First-principles data

D022 niobium trialuminide, -1.5% [100] uniaxial strain by HSE06 -> volume per atom 15.6 Å³/atom
Zn3Ga (#166) by GAM (remark: doubtful: it relaxed to a cell whose proportions differ from the given one's by over 8%) -> volume per atom 16.2 Å³/atom
Ta2O5 (Cmmm), started as Cmmm by r2SCAN -> volume per atom 13.8 Å³/atom; vs measured: Ta2O5 (Pmmm): volume = 12.73 Å³/atom (diffraction)
Sn5ZnS3Se3 (#146) by PBEsol -> volume per atom 29.5 Å³/atom
Sn2PbSi (#122) by SevenNet-l3i5 (machine-learned potential) -> volume per atom 33.6 Å³/atom
CaGaIn5 (#123) by AM05 -> volume per atom 25.2 Å³/atom
SrMn2P2 (#164) by LDA (remark: doubtful) -> volume per atom 16.8 Å³/atom
Mg2Zn2STe2Se (#6) by PET-OMAD-S (machine-learned potential) -> volume per atom 26.4 Å³/atom
TaWMo4 (#65) by PBEsol -> volume per atom 15.7 Å³/atom
Hf2N2Se (#194), +1.5% (0001) biaxial strain by HSE06 -> volume per atom 15.2 Å³/atom
GaAl2P3 (#156), at 0.5 GPa by PBEsol -> volume per atom 20.2 Å³/atom
K4AuCl3 (Pm-3m) by HSE06 -> volume per atom 34.0 Å³/atom
InAl4N3As2 (#119) by r2SCAN -> volume per atom 15.1 Å³/atom
Y3Mg2Al (#123) by SevenNet-l3i5 (machine-learned potential) -> volume per atom 26.1 Å³/atom
Hf2Zn3Ga (#25) by MACE-MPA-0 (machine-learned potential) -> volume per atom 16.9 Å³/atom
Zr3TiP2Se4 (#6) by rVV10 -> volume per atom 22.1 Å³/atom